DFT results

PBEsol predicts that hexagonal delafossite ScCuO₂ (under uniaxial strain of +1% in the [0001] direction) has a theoretical direct gap Eg,dir of 2.301 eV. In the lab, unstrained ScCuO2 (3-layer polytype, R-3m) shows an optical gap of 3.88 eV (powder, UV-vis absorption spectra).

HSE06 gives SrBiAsO₆ (P312) a theoretical electronic band gap of 3.23 eV.

HSE06 predicts that Sc₂SiGeO₇ (Cm) (-1.5% (001) biaxial strain) has a theoretical direct gap Eg,dir of 6.702 eV.

MS1 gives RbZn₄P₂As (P4/mmm) a volume of 21.5 Å³/atom.

r²SCAN gives Ba₂H₂O₂ClBr (P3m1) a frequency of the lowest Γ-point optical mode (negative values denote imaginary frequencies) of 26.73 cm-1.

r²SCAN predicts that antiperovskite Co₃InN (remark: without LO-TO splitting) has a highest-frequency Γ mode without LO–TO splitting of 545 cm-1.

HSE06 gives RbNaZnS₂ (C2/c) a theoretical direct gap Eg,dir of 3.460 eV.

GFN1-xTB (tight binding) predicts that InGa₄BAs₆ (P3m1) has a frequency of the lowest Γ-point optical mode (negative values denote imaginary frequencies) of 14.36 cm-1.

MACE-MPA-0 (machine-learned potential) predicts that InGa₅NPBi₄ (Pmm2) (at the lattice parameters of InGa₅NPSb₄) has a frequency of the lowest Γ-point optical mode (negative values denote imaginary frequencies) of 31.00 cm-1.

SCAN predicts that RuIr₇ (Fm-3m) (remark: doubtful) has a DOS near EF (about ±0.2 eV) of 0.910 states/eV per atom.

r²SCAN predicts that In₃Ga₂P₃Bi₂ (R3m) has a heat of formation of -0.15 eV/atom.

PET-OMat-S (machine-learned potential) gives Hf₂ZnN (Cmcm) a volume of 15.1 Å³/atom.

HSE06 predicts that Ni9In2Sb (P-3m1) (remark: doubtful: the cell isn't fully relaxed) has a volume of 12.9 Å³/atom.

LDA gives La₃Ga₂ (I4/mmm) a heat of formation of -0.41 eV/atom.

PBEsol gives Cu₂Ni₂AgAuIn₄ (Cm) a bulk modulus K of 111 GPa.

HSE06 predicts that ordered CaS₀.₅Se₀.₅ (P-4m2) has a theoretical direct gap Eg,dir of 4.087 eV.

DD-r²SCANH predicts that CsCdCl₃ (cesium cadmium chloride) (P6₃/mmc) (at the lattice parameters of FrCdCl₃) has a theoretical direct gap Eg,dir of 7.060 eV. When CsCdCl3 (hexagonal perovskite, P63/mmc) is measured, the optical gap is 5.13 eV (nanostructure, diffuse reflectance UV-vis).

r²SCAN gives Tl₂MoO₂S₂ (C2/c) a frequency of the lowest Γ-point optical mode (negative values denote imaginary frequencies) of 22.71 cm-1.

r²SCAN gives Li₂TaBiO₆ (R3) (+0.5% (0001) biaxial strain) a frequency of the lowest Γ-point optical mode (negative values denote imaginary frequencies) of 161.8 cm-1, a mean clamped-ion dielectric constant of 5.309, a static refractive index n(0) averaged over directions of 2.304 and an extraordinary minus ordinary refractive index of 0.076.

r²SCAN gives Sr₂HfZrO₆ (Pm) (remark: without LO-TO splitting) a highest-frequency Γ mode without LO–TO splitting of 770 cm-1.

HSE06 predicts that MgGa₄As₄Se (R3m) has a heat of formation of -0.61 eV/atom.

rVV10 predicts that Mg₂Al₂S₂Se₃ (P-3m1) (-4.5% [1-100] uniaxial strain, lateral dimensions fixed) has a frequency of the lowest Γ-point optical mode (negative values denote imaginary frequencies) of 36.16 cm-1.

GFN1-xTB (tight binding) predicts that Zr₃S₂Se₄ (R3) (under uniaxial strain of +1% in the [0001] direction) (remark: doubtful: it relaxed to a cell whose proportions differ from the given one's by over 8%) has a volume of 23.7 Å³/atom.

r²SCAN+D3(BJ) predicts that Sb₂Se₂Te (R3m) (-3% [0001] uniaxial strain, lateral dimensions fixed) has a frequency of the lowest Γ-point optical mode (negative values denote imaginary frequencies) of 48.57 cm-1.